| compound | symmetry | case | method | average volume per atom [Å³ per atom] | measured |
|---|---|---|---|---|---|
| K3SbS3 | P213 | - | r2SCAN+rVV10 | 29.5 | - |
| orthorhombic calcium vanadium oxide (Ca2VO4) | Pbam, No. 55 | - | r2SCAN+U | 11.9 | - |
| monoclinic lutetium cadmium fluoride (LuCdF5) | Cc, No. 9 | - | PBE0 | 13.0 | - |
| ZnAlRhO4 | Imma | - | r²SCAN | 10.2 | - |
| rhombohedral strontium zinc aluminum germanide (SrZn2Al2Ge2) | R-3m, No. 166 | - | r²SCAN | 20.9 | - |
| cubic rubidium copper oxide (Rb14Cu12O13) | Pm-3m, No. 221 | - | r2SCAN+U | 21.4 | - |
| corundum-type titanium sesquioxide | - | - | r2SCANh | 10.4 | volume = 10.53 Å³/atom (diffraction) |
| bcc chromium metal | - | spin-paired calculation | r²SCAN | 11.3 | Cr (Im-3m): volume = 11.99 Å³/atom (diffraction) |